{"compound": "CsSnF3", "space_group": "R3m", "method": "DFT-r2SCAN", "volume per atom [Å^3/atom]": 22.8, "measured": "CsSnF3 (P21/c): volume = 22.72 Å³/atom (296 K, diffraction)"}
{"compound": "monoclinic CdLiNaSiSe₄", "space_group": "Pc, #7", "method": "r²SCAN+rVV10", "modulus of rigidity [GPa]": 9, "Young modulus [GPa]": 25}
{"compound": "orthorhombic TaTiS₄", "space_group": "Pmc2₁, #26", "method": "rev-vdW-DF2", "ρ_calc [g/cc]": 5.09, "ΔE vs. competing phases [meV/atom]": 6, "electronic DOS g(EF) [per eV per atom]": 0.36}
{"compound": "SmBO3", "space_group": "Pnma", "system": "(102) surface", "method": "DFT-r2SCAN", "surface formation energy [J m-2]": 0.97}
{"compound": "rutile tin dioxide", "system": "neutral O vacancy", "method": "DFT-r2SCAN", "net magnetic moment of the vacancy supercell relative to the pristine supercell [μB]": 0.00}
{"compound": "Sc6Sn2O", "space_group": "P-3m1", "method": "DFT-r2SCAN", "degree of elongation of the equilibrium particle shape": 1.02, "flatness of the Wulff polyhedron": 1, "Wulff area ratio A_{hkl}/A_total for the dominant form [%]": 31, "area-averaged γ of the equilibrium crystal shape (ECS) [J m-2]": 1.13, "nanoparticle formation energy (size 5 nm) [eV/atom]": -0.981, "degree of sphericity of the equilibrium crystal habit": 0.94}
{"compound": "tetragonal ZnLiAsO₄", "space_group": "I4̄, #82", "method": "DFT-r2SCAN", "ρ_calc [g/cc]": 3.91, "ΔE vs. competing phases [meV/atom]": 31, "atomisation energy per atom [eV/atom]": 4.17}
{"compound": "cubic PdY₂", "space_group": "Fd3̄m, #227", "system": "spin-restricted", "method": "DFT-r2SCAN", "volume per atom [Å^3/atom]": 25.1}
{"compound": "tetragonal Cu₂₄BiAs₇S₃₂", "space_group": "P4̄2m, #111", "method": "r²SCANh", "magnetization M [μB/atom]": 0.00}
{"compound": "triclinic KSbS₂", "space_group": "P1, #1", "method": "DFT-r2SCAN", "ρ_calc [g/cc]": 3.07, "ΔE vs. competing phases [meV/atom]": 45, "atomisation energy per atom [eV/atom]": 3.15, "measured": "KSbS2 (monoclinic, C2/c): density = 3.26 g/cm³ (X-ray density)"}
{"compound": "rhombohedral Bi₃LaK₃CsS₈", "space_group": "R3̄m, #166", "method": "DFT-r2SCAN", "formation energy per atom [eV/atom]": -1.22}
{"compound": "Sc6Mg2B8F", "space_group": "P3m1", "method": "DFT-r2SCAN", "formation energy per atom [eV/atom]": -0.94}